Calculated properties

| compound | theory | V/N [Å3/atom] | expt. |
|---|---|---|---|
| luberoite (Pt5Se4) | r2SCAN+rVV10 | 18.5 | volume = 18.35 Å³/atom (diffraction) |